GST-124 (GeSb2Te4) (R-3m, No. 166) by r2SCAN+rVV10 -> calculated density 6.682 g/cm^3, average nearest-neighbor distance 2.992 Å, lattice parameter a 4.269 Å, lattice constant c 39.03 Å, closest interatomic contact involving germanium 2.947 Å; vs experiment: density = 6.467 g/cm³ (stable, layered, calculated from lattice parameters), a = 4.24, c = 41.125 Å (stable, layered)
Sn2C3Si3 (Cm, No. 8) by PET-OMat-S (machine-learned potential) -> enthalpy of formation 0.49 eV per atom
ordered Cd0.8Hg0.2S (I-4m2, No. 119) by PBE -> lattice parameter a 4.208 Å, lattice constant c 29.68 Å, calculated density 5.122 g/cm^3, average nearest-neighbor distance 2.572 Å; vs experiment: Cd0.8Hg0.2S (phase not stated): density = 5.492 g/cm³ (orthorhombic, X-ray density from lattice parameters)
2H epsilon-gallium monoselenide by LDA -> elastic stiffness constant C33 29.48 GPa, elastic stiffness constant C44 9.18 GPa; vs experiment: C33 = 35.7 GPa (ε, single crystal, Brillouin scattering), C44 = 9 GPa (295 K, ultrasound)
InBP2 (R3m, No. 160) by LDA -> enthalpy of formation 0.12 eV per atom
FeCo3 (P-3m1, No. 164), P-3m1 order with 25% unlike pairs by MEAM (force field) -> bulk elastic modulus 201 GPa
InGaAl2O6 (Cm, No. 8), -1.5% biaxial strain in the (010) plane by LDA -> calculated energy band gap 2.64 eV
MgCdZn2S4 (P3m1, No. 156), P3m1 order with 40% unlike pairs by PBEsol -> energy difference ΔE with respect to the P3m1 arrangement having 20% dissimilar-atom pairs 2.523 meV/atom
Mg2InGa3O8 (R-3m), -1.6% biaxial strain in the (0001) plane by PBEsol -> cell volume per atom 10.8 Å³/atom
KLaZrO4 (P4/nmm, No. 129), on the lattice of KLaTiO4 by MACE-MPA-0 (machine-learned potential) -> lowest q = 0 optical phonon frequency ν_opt (minus sign if imaginary) 56.12 cm-1
HgZnSeTe (R3m, No. 160) by SevenNet-l3i5 (machine-learned potential) -> enthalpy of formation -0.33 eV per atom
rock-salt rubidium hydride by PBEsol -> harmonic mean of the directional hole effective masses 0.828 m_0
ordered Ta0.5Nb0.5N (P4/mmm, No. 123) by LDA -> lattice parameter a 3.071 Å, lattice constant c 4.334 Å, calculated density 12.26 g/cm^3, average nearest-neighbor distance 2.167 Å
PtPdNi2 (I4/mmm, No. 139) by LDA -> density of electronic states g(E) within roughly 0.2 eV on either side of the Fermi level 1.654 states/eV per atom, average vF 2.501 10⁵ m/s, spin polarization near the Fermi level -59.54 %, maximum site-projected spin moment 0.749 μB
Pt2CoNi (P2/m, No. 10) by PBEsol -> density of electronic states g(E) within roughly 0.2 eV on either side of the Fermi level 1.250 states/eV per atom, average vF 2.983 10⁵ m/s, spin polarization near the Fermi level -67.18 %, maximum site-projected spin moment 1.881 μB
YbZnS2 (R-3m) by LAK (remark: 4f levels left out) -> harmonic mean of the directional hole effective masses 0.654 m_0
Ti4CrFe2Pt (R3m, No. 160) by PBE (remark: doubtful) -> density of electronic states g(E) within roughly 0.2 eV on either side of the Fermi level 0.337 states/eV per atom
1T-HfSe2 (P-3m1), -1.6% uniaxial strain along [11-20] by PBE+D3(BJ) -> E_strain 2.330 meV/atom, uniaxial stress (+ tensile, − compressive) -1.908 GPa
tungsten(IV) telluride (WTe2), 2D sheet, +2% biaxial strain in its plane by PBEsol -> E_strain 9.088 meV/atom, avg. in-plane σ2D (tension > 0) 2.093 N/m
CaMg2Bi2 (P-3m1), +0.5% biaxial strain in the (0001) plane by PET-OMAD-S (machine-learned potential) (remark: without LO-TO splitting) -> highest-frequency Γ mode without LO–TO splitting 229 cm-1
ScPb2BiO6 (Fm-3m, No. 225) by PBEsol -> calculated Eg^dir 1.942 eV
GaAlBi2 (P-4m2), +2% uniaxial strain along [001], other dimensions held by PBE -> E_strain 2.203 meV/atom, uniaxial stress (+ tensile, − compressive) 0.984 GPa
Mg4CuSe5 (I4/mmm, No. 139), -0.75% biaxial strain in the (001) plane by PBEsol -> density of electronic states g(E) within roughly 0.2 eV on either side of the Fermi level 0.311 states/eV per atom, E_strain 0.999 meV/atom, mean in-plane normal stress in the tension-positive convention -1.134 GPa
W2MoReS8 (P-6m2, No. 187) by LDA -> magnetic moment per atom 0.00 Bohr magnetons per atom
YPt2InP (P4/nmm, No. 129) by PBEsol -> cell volume per atom 19.1 Å³/atom
Hf2Ru3N5 (I4/mmm, No. 139) by LDA -> cell volume per atom 10.2 Å³/atom
tellurium (Te) (Pm-3m, No. 221) by PBE+D3(BJ) -> cell volume per atom 31.4 Å³/atom; vs experiment: Te (P3221): volume = 33.77 Å³/atom (diffraction)
SnSi7C4Ge4 (P3m1, No. 156), +0.8% biaxial strain in the (0001) plane by GFN1-xTB (tight binding) -> density of electronic states g(E) within roughly 0.4 eV on either side of the Fermi level 0.073 states/eV per atom, E_strain 1.331 meV/atom, mean in-plane normal stress in the tension-positive convention 1.595 GPa
RbCu2CoO3 (Pnma) by PBE+U -> enthalpy of formation -1.07 eV per atom
PbTi2ZrO6 (I-42m, No. 121) by MACE-MPA-0 (machine-learned potential) (remark: without LO-TO splitting) -> highest-frequency Γ mode without LO–TO splitting 555 cm-1
Sb2Se2Te, 2D sheet, +0.75% biaxial strain in its plane by revPBE+SOC (remark: doubtful: it includes the strain energy of another functional's geometry) -> E_strain -4.772 meV/atom
anatase-type zirconium(IV) oxide by HSE06@PBE -> calculated energy band gap 5.89 eV; vs experiment: ZrO2 (phase not stated): band gap = 5.8 eV